Computed values

Compound	Symmetry	System	Functional	Remark	Result	experiment
orthorhombic MgTa2S4 (magnesium tantalum sulfide)	Imm2	neutral antisite sulfur on the magnesium sublattice, 35-atom cell, from the pure elements	r2SCAN meta-GGA	-	defect formation enthalpy ΔHf 2.11 eV	-
BeZn2S3	Imm2	(010) surface, 5.5 Å film	r2SCAN+D3(BJ)-ATM	-	ionization potential 6.06 eV	-
orthorhombic intermetallic Pd2In	Pnma	(100) face, 5.6 Å film	WC	-	work function φ 4.32 eV	-
rhombohedral intermetallic AgAl7	R-3m	neutral interstitial hydrogen, 32-atom cell, Ag-rich	DFT (PBEsol)	-	defect formation enthalpy ΔHf 0.63 eV	-
Rh2Al2Si	P-3m1	-	r2SCAN meta-GGA	-	cell parameter a 4.059 Å; unit-cell edge length c 5.176 Å; mass per unit volume 6.471 g/cm3; mean NN distance 2.493 Å; mean nearest-neighbour (NN) distance of silicon for a coordination number of 6 2.468 Å	-
Mg2PtSn	P4/mmm	(110) surface, 8.9 Å film	r2SCAN meta-GGA	doubtful	mean density of states in a window of roughly ±0.2 eV centred on EF 0.390 states/eV per atom	-
rhombohedral intermetallic IrCo2NiGa4	R-3m	-	r2SCAN meta-GGA	-	mean density of states in a window of roughly ±0.2 eV centred on EF 0.247 states/eV per atom; spin polarization near EF 11.31 %; maximum atom-resolved spin moment 1.097 μ_B	-
monoclinic SrRh2As2 (strontium rhodium arsenide)	P2_1/c	(001) face, 16.7 Å film	HSE12s	-	mean density of states in a window of roughly ±0.2 eV centred on EF 0.281 states/eV per atom	-
orthorhombic Ag3SF2	Immm	(010) face, 4.9 Å film	optB88-vdW	doubtful	work function φ 5.60 eV	-
tetragonal intermetallic Co2ZnAl3	P4/mmm	(110) face, 8.1 Å film	r2SCAN meta-GGA	-	mean density of states in a window of roughly ±0.2 eV centred on EF 0.322 states/eV per atom; spin polarization near EF 27.23 %; maximum atom-resolved spin moment 1.231 μ_B	-
rhombohedral RbO3I	R3m	barium at the rubidium position, 14.3% Ba	PBE0	-	calculated widest DOS gap near the Fermi level EF 3.708 eV; calculated E_gap (HOMO-LUMO) 0.000 eV	undoped RbO3I (R3m): optical gap 4.0 eV (at an unstated temperature)
rhombohedral Ni8SiGe7	R3	-	DFT (PBEsol)	-	E_form -0.27 eV per atom	-